DFT results

Compound & Space group & Case & experiment & Functional & Remark & V/N [Å³/atom] \\
\hline
hexagonal diamond Sn & P63/mmc & - & Sn (I41/amd): volume = 27.06 Å³/atom (298 K, diffraction) & DFT-LDA & - & 33 \\
TbAg2Ga & Fm-3m & - & - & PET-OMat-S (machine-learned potential) & - & 20 \\
NiAsS & Immm, #71 & - & NiAsS (P213): volume = 15.28 Å³/atom (diffraction) & PET-OMat-S (machine-learned potential) & - & 18 \\
ordered Ga$_{0.75}$Al$_{0.25}$N & Amm2, #38 & +2% axial strain in the [010] direction & - & DFT (PBEsol) & - & 11 \\
AgTaP2 & R-3m & at 5 GPa & - & DFT (PBEsol) & - & 16 \\
Y-Pd compound Y$_3$Pd$_4$ & R$\bar{3}$, #148 & +3% axial strain in the [0001] direction & - & DFT-LDA & - & 19 \\
copper zinc oxide (CuZn$_2$O$_3$) & P6$_3$mc, #186 & - & - & DFT (PBE) & - & 12 \\
α-Ti & P63/mmc & +1% biaxial strain in the (0001) plane & unstrained Ti (P63/mmc): volume = 17.66 Å³/atom (diffraction) & DFT (PBE) & - & 17 \\
GeInSbTe$_4$ & I$\bar{4}$m2, #119 & - & - & PET-OMat-S (machine-learned potential) & - & 32 \\
SbB$_7$N$_8$ & Amm2, #38 & - & - & rev-vdW-DF2 & - & 10 \\
ordered Mg$_{0.5}$Zn$_{0.5}$Se & R3m, #160 & pressure: 6 GPa & - & r2SCAN meta-GGA & - & 22 \\
Pd-Au-Ag-Sn compound Pd$_4$Au$_3$Ag$_2$Sn$_3$ & P$\bar{3}$m1, #164 & ε$_{biax}$ = +2.4% in the (11$\bar{2}$0) plane & - & r2SCAN meta-GGA & - & 18 \\
cesium thallium nickel fluoride (Cs$_2$TlNiF$_6$) & Fm$\bar{3}$m, #225 & pressure: 10 GPa & - & RPBE & - & 16 \\
SnGeSi$_4$O$_{12}$ & C2, #5 & - & - & SevenNet-0 (machine-learned potential) & - & 14 \\
Hf2CS2 & I4/mmm & - & - & DFT-LDA & - & 19 \\
Mn-Co-Ni compound MnCoNi$_6$ & P4/mmm, #123 & -1% axial strain in the [110] direction & - & MEAM (force field) & - & 11 \\
NbHfPb$_{2}$O$_{6}$ & P4/mmm, #123 & P4/mmm order with 33% unlike pairs & - & r2SCAN meta-GGA & - & 14 \\
lithium manganese nickel oxide (Li$_6$MnNi$_2$O$_6$) & C2/c, #15 & - & - & PBE+U & - & 9 \\
diamond (C) & - & - & volume = 5.67 Å³/atom (303 K, diffraction) & DFT-LDA & - & 6 \\
B$_2$NAs & P$\bar{3}$m1, #164 & - & - & GFN1-xTB (tight binding) & doubtful: it relaxed to a cell whose proportions differ from the given one's by over 8% & 11 \\
akimotoite (MgSiO$_3$) & R$\bar{3}$, #148 & ε$_{biax}$ = +1.5% in the (0001) plane & unstrained MgSiO3 (R-3): volume = 8.75 Å³/atom (diffraction) & rigid-ion Morse (force field) & - & 9 \\
Cu$_3$VSeS$_3$ & R3m, #160 & - & - & DFT (PBEsol) & - & 19 \\
pyrochlore Pb$_2$Nb$_2$O$_7$ & - & ε$_{biax}$ = -2.4% in the (001) plane & - & DFT (PBEsol) & - & 13 \\
Pb$_2$HfGeSi$_2$N$_8$ & Cm, #8 & - & - & DFT (PBEsol) & - & 12 \\